Simulation summary

formula; symmetry; case; method; remark; ω_max(Γ) [cm-1]; lab value
TaSi₃C₃Sn; P3m1; -; PET-OMAD-S (machine-learned potential); without LO-TO splitting; 879; -
ZrTiSi₂; Cmmm; -; MACE-MPA-0 (machine-learned potential); without LO-TO splitting; 336; -
SnGeO₄; I-4m2; +2.4% strain along the [001] axis, no transverse cell relaxation; rigid-ion Morse (force field); without LO-TO splitting; 820; -
B₃Al₂Sb₅; C2; -; MACE-MPA-0 (machine-learned potential); without LO-TO splitting; 432; -
SiGe; R-3m; +2% uniaxial strain parallel to [11-20]; Tersoff (force field); without LO-TO splitting; 501; Si0.5Ge0.5 (diamond-type random alloy, Fd-3m): highest zone-centre phonon 490 cm⁻¹ (film, 300 K, Raman scattering)
TaWTi; P3m1; -; PET-OMat-S (machine-learned potential); without LO-TO splitting; 204; -
SnO2; R32; -; DFT (PBE); without LO-TO splitting; 811; SnO2 (rutile, P42/mnm): highest zone-centre phonon 779.2 cm⁻¹ (powder, Raman)
Zr₂Ge₂SeO; P4mm; -; DFT (PBE); without LO-TO splitting; 323; -
NiAs-type MnSe; -; biaxially strained by +1% in the (0001) plane; DFT (PBE); without LO-TO splitting; 190; -
Al₂NP; P-6m2; -; rev-vdW-DF2; without LO-TO splitting; 735; -
InAlPAs; R3m; biaxially strained by +2% in the (0001) plane; GFN1-xTB (tight binding); without LO-TO splitting; 349; -
Ga₇AlN₂As₆; R3m; -; MACE-MPA-0 (machine-learned potential); without LO-TO splitting; 550; -
Ga₅P₄As; I-4; -; PET-OMat-S+D3(BJ) (machine-learned potential); without LO-TO splitting; 386; -
V₂Si₃C₅; P3m1; -; MACE-MPA-0 (machine-learned potential); without LO-TO splitting; 728; -
PbBr₂; Cmce; under biaxial strain of +3% in the (001) plane, other dimensions fixed; DFT-LDA; without LO-TO splitting; 142; -
fluorite-type CoSi₂; Fm-3m; +2% uniaxial strain parallel to [111]; DFT (PBE); without LO-TO splitting; 328; -
PdAs₂; I4/mmm; biaxially strained by +1.2% in the (001) plane; vdW-DF-cx; without LO-TO splitting; 170; -
Ta₃SeI₇; P6₃mc; under 8 GPa; PBE+D3(BJ); without LO-TO splitting; 294; -
CO₂; P4₃2₁2; -; DFT (PBE); without LO-TO splitting; 1214; CO2 (alpha-CO2 (cubic), Pa-3): highest zone-centre phonon 2344 cm⁻¹ (film, 65 K, infrared transmission spectroscopy)
B2 RuAl; Pm-3m; on the lattice of RuGa; DFT (PBE); without LO-TO splitting; 294; -
Ta₅C₆; P6₃/mcm; -; PET-OMat-S (machine-learned potential); without LO-TO splitting; 732; -
KZn₄SbO₃; P-6m2; -; MACE-MPA-0 (machine-learned potential); without LO-TO splitting; 539; -
Al₂O₃; R3m; -; PW91; without LO-TO splitting; 828; Al2O3 (corundum, R-3c): highest zone-centre phonon 751 cm⁻¹ (ceramic, Raman backscattering)
stannite Cu₂CdSnSe₄; I-42m; under biaxial strain of -2.4% in the (001) plane, other dimensions fixed; PET-OMAD-S (machine-learned potential); without LO-TO splitting; 239; -
Ta₂RuCo; P4/mmm; -; MACE-MPA-0 (machine-learned potential); "not the ground state; without LO-TO splitting"; 155; -
SnPbTi₂O₆; P4mm; -; MACE-MPA-0 (machine-learned potential); without LO-TO splitting; 801; -
AuSrH₃; Pm-3m; -; PET-OMat-S (machine-learned potential); without LO-TO splitting; 916; -
hexagonal close-packed Mg; -; under biaxial strain of -2.4% in the (11-20) plane, other dimensions fixed; vdW-DF-cx; without LO-TO splitting; 288; unstrained Mg (hcp, P63/mmc): highest zone-centre phonon 7.23 THz (290 K, Γ3+ mode, from force-constant fit to measured phonon data)
SrHfO₃; Imma; -; DFT (PBEsol); without LO-TO splitting; 820; -
AlB2-type HfB₂; P6/mmm; -; r2SCAN meta-GGA; without LO-TO splitting; 820; -
HgBr₂; P4₂/nmc; -; rev-vdW-DF2; without LO-TO splitting; 161; -
Sr3Cd; Fm-3m; -; PET-OMAD-S (machine-learned potential); without LO-TO splitting; 118; -